DFT results

Ag3Sn (P-6m2), at 5 GPa by SevenNet-l3i5 (machine-learned potential) => volume 19.2 Å³/atom; vs expt.: Ag3Sn (Pmmn) at ambient pressure: volume 18.49 Å³/atom (diffraction)
intermetallic MnFe₃ (#187) by MACE-MPA-0 (machine-learned potential) => volume 10.3 Å³/atom
Ho₂FeC₄ (holmium iron carbide) (#72) by PBE => volume 12.8 Å³/atom
TiNbMo₂O₁₀ (titanium niobium molybdenum oxide) (#99) by PBE => volume 14.4 Å³/atom
Sc3InYN5 (R3m) by PBE => volume 12.5 Å³/atom
cubic strontium hafnate, at 2 GPa by PET-MAD-S 1.6 (machine-learned potential) => volume 13.8 Å³/atom
ordered Na₀.₅Li₀.₅Te (#194) by MACE-MPA-0 (machine-learned potential) => volume 30.4 Å³/atom
ScCu₂GaO₄ (scandium copper gallium oxide) (#164) by r²SCAN => volume 11.8 Å³/atom
ordered Ge₀.₂Si₀.₈ (#160), -1% biaxial strain in the (10-10) plane by Tersoff (force field) => volume 20.2 Å³/atom
Ga₂NbSbO₈ (#8) by PBEsol => volume 12.5 Å³/atom
ordered HgS₀.₈Se₀.₂ (#160), at 6 GPa by Stillinger-Weber (force field) => volume 23.7 Å³/atom
TiV2WN4 (Pmm2), +1.6% biaxial strain in the (001) plane by PBE => volume 9.6 Å³/atom
In₃Cu₅O₄ (indium copper oxide) (#6), at 4 GPa by PBEsol => volume 14.0 Å³/atom
Y2PCl3 (P4/mmm) by PBEsol => volume 26.1 Å³/atom
Ge₆STe₅ (#1) by PBEsol => volume 25.1 Å³/atom
ordered Sn₀.₅Ge₀.₂₅Si₀.₂₅O₂ (#10), -3% biaxial strain in the (001) plane by PBEsol => volume 10.1 Å³/atom
powellite (calcium molybdate) by PBE => volume 13.5 Å³/atom; vs expt.: volume 12.99 Å³/atom (298 K, diffraction)
GaSb₃SeTe₅ (#44), +1% uniaxial strain along [010] by PBEsol => volume 28.9 Å³/atom
cadmium oxide (#136) by LDA => volume 16.4 Å³/atom; vs expt.: CdO (Fm-3m): volume 12.95 Å³/atom (diffraction)
InBP2 (R3m), -2.4% biaxial strain in the (0001) plane by PBE => volume 17.8 Å³/atom
hexagonal cadmium telluride, at 1 GPa by Stillinger-Weber (force field) => volume 33.3 Å³/atom; vs expt.: CdTe (F-43m) at ambient pressure: volume 34.01 Å³/atom (diffraction)
ZrTaW4N6 (P3m1), +1.5% biaxial strain in the (0001) plane by MACE-MPA-0 (machine-learned potential) => volume 10.6 Å³/atom
cupric oxide (#186) by PET-MAD-S 1.6 (machine-learned potential) => volume 11.2 Å³/atom; vs expt.: CuO (C2/c): volume 10.13 Å³/atom (diffraction)
ordered Si₀.₅Ge₀.₅ (#160) by GFN1-xTB (tight binding) => volume 23.1 Å³/atom